At the vdW-DF-cx level, the point defect Pb_Al (site 1 of 2) in tetragonal Ni9Al3C (P4/mmm, No. 123) (16.7% Pb-doped) (remark: doubtful: the average over energy may be far from the value at the Fermi level itself, and can even change the other way) shows a D(E) averaged from about 0.4 eV below to about 0.4 eV above E_F of 0.598 states/eV per atom. According to GGA-PBEsol, the (10-10) surface of MgIrGe (P-62m) (17.1 Å film) has a computed energy gap of 0.00 eV. According to GGA-PBEsol, the hexagonal Co3PtNi3 (0001) surface (P63/m, No. 176) (10.2-Å-thick slab) has a D(E) averaged from about 0.2 eV below to about 0.2 eV above E_F of 1.189 states/eV per atom, a spin polarization P close to the Fermi level of -76.95 % and a largest local magnetic moment (spin contribution) of 1.872 μ_B. According to r²SCAN, the point defect Se_O (site 1 of 14) in triclinic lanthanum disilicate (P1, No. 1) (1 in every 28 substituted) (remark: doubtful: the cell isn't fully relaxed) has a substitutional energy of 4.35 eV. According to r²SCAN, monoclinic ordered CdS0.2Te0.2Se0.6 (Cm, No. 8) (remark: doubtful: the cell and its end members may not have kept one structure) has a mixing energy relative to Cd5SSe4 and Cd5STe4 in the I4/m structure of 12.91 meV per atom. In experiments on bulk TaN (ε, hexagonal B35), the band gap is 0 eV (a metal, no gap). According to r²SCAN, the tetragonal tantalum nitride (110) surface (I41md, No. 109) (5.1-Å-thick slab) has a computed energy gap of 0.43 eV. At the EAM (force field) level, orthorhombic Pd3Au4 (Immm, No. 71) (remark: without LO-TO splitting) shows a highest optical phonon frequency at Γ of 161 1/cm. According to vdW-DF2, ZrPd7As2 (I4/mmm) has a D(E) averaged from about 0.2 eV below to about 0.2 eV above E_F of 0.452 states/eV per atom. At the PET-OMat-S (machine-learned potential) level, rhombohedral Au2Cu3InSn6 (R-3, No. 148) (remark: without LO-TO splitting) shows a highest optical phonon frequency at Γ of 190 1/cm. According to N12, the neutral point defect V_Pt (site 1 of 3) in monoclinic Pt5PdGe2Si (Cm, No. 8) (27-atom cell, μ_i = μ_i(pure element)) (remark: doubtful: it includes the strain energy of another functional's geometry) has a ΔE_f of 1.05 eV. At the DSH level, the neutral point defect Ni_i in triclinic NiSe2V2O10 (P-1, No. 2) (supercell size: 30 atoms) shows a computed maximum gap around the Fermi energy of 3.242 eV, a computed energy gap between occupied and unoccupied states of 3.242 eV, a total spin magnetic moment of the cell of 8 μ_B and a largest local magnetic moment (spin contribution) of 1.844 μ_B. According to MACE-MPA-0 (machine-learned potential), the (11-20) surface of Rb2K2CdP2 (R-3m) (14.5 Å film) has a specific surface energy of 0.23 J m⁻². At the PET-OMAD-S (machine-learned potential) level, a neutral V vacancy in VMoP2 (P-3m1) (36-atom cell, from the pure elements) shows a ΔE_f of 2.55 eV. At the HSE level, the trigonal Pt2Ag (0001) surface (P-3m1, No. 164) (14.0-Å-thick slab) (remark: doubtful: it includes the strain energy of another functional's geometry) shows a specific surface energy of 1.11 J m⁻². At the HSE level, tetragonal IrNiCu2 (P4mm, No. 99) (remark: doubtful: it includes the strain energy of another functional's geometry) shows a ΔE_f of 0.16 eV/atom. At the r²SCAN+D4 level, monoclinic BeMg2TeSeS (Cm, No. 8) (remark: doubtful) shows a hole conductivity effective mass (directional harmonic mean) of 0.582 mₑ. At the GGA-PBEsol level, orthorhombic LaFe2C2 (Fddd, No. 70) shows a mean atomic volume of 11.6 Å3/atom. According to PET-OMat-S (machine-learned potential), a neutral Ag-on-Sc antisite in Sc2AgGa (Fm-3m) (32-atom cell, from the pure elements) has a ΔE_f of 0.89 eV. According to HSE, a (0001) slab of barium (thickness ~14 Å, Eu replacing the outermost Ba atoms) has a total magnetic moment per atom of 3.85 μB/atom. At the rVV10 level, a two-dimensional crystal of tetragonal CaFAt (P4/nmm, No. 129) (1 layer thick) shows an electron affinity (EA) of 2.78 eV. According to vdW-DF-cx, the (110) surface of ScHfIrCu (F-43m) (9.1 Å film) has a D(E) averaged from about 0.2 eV below to about 0.2 eV above E_F of 0.675 states/eV per atom. At the OFR2 level, Fe substituting for Ni in 2H-BaNiO3 (P63/mmc) (1 in 6) shows a total spin magnetic moment of the cell of 1.999 μ_B and a largest local magnetic moment (spin contribution) of 1.742 μ_B. At the HSE level, the point defect In_Sn in tetragonal MgGa2SnN4 (I-42m, No. 121) (1 in every 4 substituted) (remark: doubtful) shows a computed maximum gap around the Fermi energy of 1.674 eV and a total spin magnetic moment of the cell of 1 μ_B. According to HSE, the orthorhombic MgRh2Si (001) surface (Cmcm, No. 63) (7.0-Å-thick slab) (remark: doubtful: it includes the strain energy of another functional's geometry) has a specific surface energy of 1.88 J m⁻². According to GGA-PBEsol, the point defect Ga_Co in orthorhombic Fe7Co (Pmmm, No. 47) (1 in every 4 substituted) has a lattice constant a of 2.804 Å, a b lattice parameter of 3.955 Å, a c-axis length of 7.923 Å, an average nearest-neighbor distance at the 8-coordinate dopant site of 2.464 Å and a per-atom volume change ΔV/V_0 of 0.643 %. At the HSE level, Pb substituting for Na (site 2 of 2) in Na3LiI4 (Cmmm) (1 in 12) (remark: doubtful: two programs disagree under PBEsol) shows a largest local magnetic moment (spin contribution) of 0.457 μ_B. Experiment gives CuInS2 (I-42d) a volume of 21.04 Å³/atom (diffraction). According to r²SCAN+D4, rhombohedral copper indium sulfide (R3m, No. 160) has a mean atomic volume of 21.0 Å3/atom. At the r²SCAN level, the (110) surface of TaMo2 (P4/mmm) (4.5 Å film) shows an average nearest-neighbor distance of 2.605 Å, a film thickness measured between the outermost atomic centers of 2.162 Å and a shortest interatomic distance of 2.545 Å. According to GGA-PBEsol, the point defect Zn_Ag in tetragonal AgHg2AlS4 (I-42m, No. 121) (1 in every 5 substituted) has a substitutional energy of -0.35 eV. According to HSE03, the tetragonal CrGeO4 (110) surface (I41md, No. 109) (8.8-Å-thick slab) has a VBM depth below vacuum of 8.30 eV. According to r²SCAN, orthorhombic Pt3ZnSb2 (Cmcm, No. 63) has a computed energy gap of 0.00 eV. According to r²SCAN, monoclinic Cu2CdSiSe3Te (Cm, No. 8) has a mean atomic volume of 23.8 Å3/atom.